DFT results

tetragonal NaTaSO2 (P4/mmm)
functional: r²SCAN
theoretical band-gap energy: 1.70 eV

ordered In0.5Ga0.5S0.5Se0.5, 2D form
functional: LDA
theoretical band-gap energy: 1.22 eV

tetragonal Ba2InPO6 (P4/mmm)
functional: HSEsol
theoretical band-gap energy: 1.42 eV

monoclinic Hf2ZrS2Se4 (Cm)
functional: r2SCAN+D3(BJ)
theoretical band-gap energy: 0.89 eV

orthorhombic TiSO5 (Pnma), shear strain of +3% between the [100] and [001] directions
functional: HSE06
theoretical band-gap energy: 3.60 eV

rhombohedral Sn3ZnO4 (R3m), under an applied pressure of 0.5 GPa
functional: LDA
theoretical band-gap energy: 1.08 eV

orthorhombic ordered In0.25Ga0.5Al0.25Sb (Pmm2), (100) biaxial strain, ε = -2.25%
functional: HSE06@PBE
theoretical band-gap energy: 0.75 eV

trigonal Y2InN3 (P-3m1), using the Sc2InN3 cell parameters
functional: r²SCAN
theoretical band-gap energy: 1.48 eV

rhombohedral Hf2CSi (R-3m)
functional: r2SCAN+rVV10
theoretical band-gap energy: 0.00 eV

cubic strontium stannate, uniaxially strained by +1% along [001]
functional: GW (G₀W₀@PBE)
theoretical band-gap energy: 2.31 eV
observed: unstrained SrSnO3 (perovskite, Pnma): optical gap = 4.06 eV

NbMo2WSe8 (Pmm2)
functional: GFN1-xTB (tight binding)
theoretical band-gap energy: 0.00 eV

polar orthorhombic hafnium oxide (Pca21)
functional: PBE0@PBE
theoretical band-gap energy: 7.00 eV
observed: HfO2 (phase not stated): band gap = 6.0 eV

orthorhombic ordered In0.5Ga0.5Te (I222), (010) biaxial strain, ε = +2%
functional: WC
theoretical band-gap energy: 0.00 eV

CsGaS2-mC16 (C2/c), -1.2% biaxial strain in the (001) plane
functional: RPBE
theoretical band-gap energy: 3.07 eV

lonsdaleite germanium, (10-10) biaxial strain, ε = +2.4%
functional: HSE06
remark: doubtful: the step to a band edge, which was taken from another method's bands, may not hold here
theoretical band-gap energy: 0.00 eV

wurtzite gallium phosphide (P63mc)
functional: HSE03
theoretical band-gap energy: 1.90 eV
observed: GaP (wurtzite, P63mc): band gap = 2.13 eV (nanostructure, 4 K)

Pb3HfZr2S9 (P3m1)
functional: PBEsol
theoretical band-gap energy: 0.57 eV

triclinic ZrTi2Si3O12 (P1)
functional: HSE03
theoretical band-gap energy: 5.62 eV

TiZrCu (I4mm), on the lattice of HfZrCu
functional: PBE
theoretical band-gap energy: 0.00 eV

monoclinic Hf3Ta2S2Se8 (Cm), +2% biaxial strain parallel to (010), zero out-of-plane strain
functional: PBE
theoretical band-gap energy: 0.00 eV

cubic MoCo2 (Fd-3m)
functional: r²SCAN
theoretical band-gap energy: 0.00 eV

rhombohedral Al2AsBi (R3m)
functional: r²SCAN
remark: doubtful: so small a gap may close between the k-points
theoretical band-gap energy: 0.09 eV

ordered Mg0.5Cd0.5Cl2, 2D form, +2% in-plane uniaxial strain perpendicular to the shortest lattice vector
functional: PBEsol
theoretical band-gap energy: 4.18 eV

face-centered cubic scandium
functional: WC
theoretical band-gap energy: 0.00 eV
observed: Sc (P63/mmc): band gap = 0 eV (a metal, no gap)